Simulation summary

| Compound | Symmetry | Method | Formation energy per atom [eV/atom] | experiment |
|---|---|---|---|---|
| TiCu2Te3 | Pmmn | r2SCAN+rVV10 | -0.43 | - |
| Na5Sn2Bi | P4/mmm | r2SCAN+rVV10 | -0.28 | - |
| Nb4Ta2C5N | C2/m | r2SCAN | -0.75 | - |
| Bi2Mn2CaSrH2 | P3m1 | HSE06 | -0.51 | - |
| NiCu3O6 | Cmmm | r2SCAN | -0.64 | - |
| Ti3O2NF3 | Cmmm | r2SCAN | -3.15 | - |
| BiRuIrTeSeS | P21 | optB86b-vdW | -0.30 | - |
| CuTeCl5 | P-1 | r2SCAN+U+rVV10 | -0.70 | - |
| InBa11Sb2As7 | Iba2 | r2SCAN+rVV10 | -1.32 | - |
| Zn2La | Imma | r2SCAN | -0.40 | formation enthalpy = -101.1 kJ/mol (powder, 298 K, solution calorimetry in liquid tin) |
| pyrargyrite Ag3SbS3 | R3c | r2SCAN+rVV10 | -0.20 | formation enthalpy = -141 kJ/mol (at 298 K, by electromotive force measurements) |
| Sr3MoO6 | P21/c | r2SCAN | -2.86 | - |
| GaAg2Rb3S4 | P21/c | r2SCAN+rVV10 | -0.96 | - |
| MnMg2F6 | P42/mnm | r2SCAN+U | -3.54 | - |
| Sn3Sr7O2 | Cmmm | r2SCAN | -1.45 | - |
| Pd7Zn3 | P4/mmm | LDA | -0.41 | - |